We ran DFT-PBEsol on GaAlSe3 in Pmn2_1 and found that its mass density is 4.272 g/cc, its average nearest-neighbor distance is 2.372 angstrom, its cell parameter a is 3.849 angstrom, its lattice parameter b is 5.692 angstrom, its unit cell dimension c is 11.84 angstrom and its mean first-shell distance at the Se site is 2.421 angstrom.

We ran DFT-PBEsol on Zn2SSe in P-4m2 (-2.4% biaxial strain in the (001) plane, other dimensions held) and found that its static dielectric constant ε0 is 9.1.

When Al2PSb in P-4m2 is calculated with DFT-PBEsol, the wavenumber of the lowest-lying optical phonon at the Brillouin zone centre (negative if imaginary) is 90.38 cm⁻¹.

When FeNiHf2O6 in R3 (+3% biaxial strain in the (0001) plane) is calculated with SevenNet-0 (machine-learned potential), the volume per atom is 12.2 Å³ per atom.

When Cd3B2Pb3C2 in P-6m2 (at 8 GPa) is calculated with DFT-PBE, the electronic density of states near the Fermi level (within about 0.2 eV) is 0.354 states/eV per atom.

We ran GLLB-SC on Zn2As3I in C2/c (+1.5% uniaxial strain along [010], other dimensions held) and found that its theoretical band-gap energy is 1.51 eV.

We ran PET-MAD-S 1.6 (machine-learned potential) on TaNb2Ru9 in P4/mmm (-1.6% uniaxial strain along [110]) and found that its volume per atom is 14.5 Å³ per atom.

We ran PBE+U on Gd4PtZn in F-43m and found that its cell parameter a is 13.73 angstrom.

When Ag2Cu7Sn3 in P3m1 is calculated with PBE+D3(BJ), the electronic density of states near the Fermi level (within about 0.4 eV) is 0.233 states/eV per atom.

When In2AlSb3 in I-4m2 is calculated with DFT-PBE (remark: doubtful), the elastic stiffness constant C13 is 28.96 GPa, the elastic stiffness constant C33 is 58.27 GPa and the elastic stiffness constant C44 is 27.18 GPa.

We ran r2SCAN+rVV10 on CuPb3O4 in Fmm2 (remark: doubtful) and found that its effective mass of electrons is 1.29 m_e.

When AlNbO4 in P-4m2 is calculated with WC (remark: doubtful), the effective mass of electrons is 0.70 m_e.

We ran DFT-r2SCAN on InAlP2 in P3m1 and found that its theoretical direct band gap is 2.066 eV. When In0.5Al0.5P (zincblende random alloy, F-43m) is measured, the smallest direct gap is 2.6 eV (film, low-temperature optical absorption).

We ran DFT-PBEsol on CuCrO2 in C2/m (at 10 GPa) and found that its longest Cu–neighbour distance in the first coordination sphere is 1.820 angstrom and its dilatation ΔV/V is -6.374 %.

We ran DFT-PBEsol on B2Nb2SO7 in Cm (-2% biaxial strain in the (010) plane) and found that its mh* (harmonic average over directions) is 1.274 m_e, its strain energy per atom is 12.68 meV atom⁻¹ and its mean in-plane normal stress in the tension-positive convention is -10.09 GPa.

We ran GFN1-xTB (tight binding) on Mo2SSe3 in Pmn2_1 (-2.4% biaxial strain in the (001) plane) (remark: doubtful: it relaxed to a cell whose proportions differ from the given one's by over 8%) and found that its mh* (harmonic average over directions) is 1.526 m_e, its strain energy per atom is 11.75 meV atom⁻¹ and its mean in-plane normal stress in the tension-positive convention is -4.154 GPa.

We ran SCAN on NaBiTiSnO6 in R3 (-1% uniaxial strain along [11-20]) (remark: doubtful) and found that its mh* (harmonic average over directions) is 1.577 m_e.

When marcasite-type RuSb2 (+2.4% biaxial strain in the (001) plane) is calculated with PET-MAD-S 1.6+D3(BJ) (machine-learned potential), the strain energy per atom is 24.47 meV atom⁻¹ and the mean in-plane normal stress in the tension-positive convention is 7.293 GPa.

We ran DFT-PBE on Co3Zn6Al4 in P6_3/mmc and found that its net spin moment is 0.00 μB/atom.

When In8Se5S3 in P3m1 is calculated with MACE-MPA-0+D3(BJ) (machine-learned potential) (remark: without LO-TO splitting), the highest optical phonon frequency at Γ is 286 cm⁻¹.

We ran rVV10 on Sn4Si4Te9S3 in P1 (on the lattice of Sn4Ge4Te9S3) and found that its average nearest-neighbor distance is 2.497 angstrom.

When SnSiO4 in I4_1md is calculated with DFT-PBEsol, the mass density is 5.811 g/cc, the average nearest-neighbor distance is 1.813 angstrom, the cell parameter a is 6.382 angstrom, the unit cell dimension c is 5.916 angstrom and the average distance from the Sn site to its 6 nearest neighbors is 2.034 angstrom.

When InAlB2Sb4 in Cm (-2% biaxial strain in the (001) plane) is calculated with PET-OMAD-S (machine-learned potential), the strain energy per atom is 7.067 meV atom⁻¹ and the mean in-plane normal stress in the tension-positive convention is -2.370 GPa.

When Sr2HfZrO6 in P4/mmm (at 6 GPa) is calculated with PET-OMat-S (machine-learned potential), the elastic stiffness constant C44 is 78.67 GPa.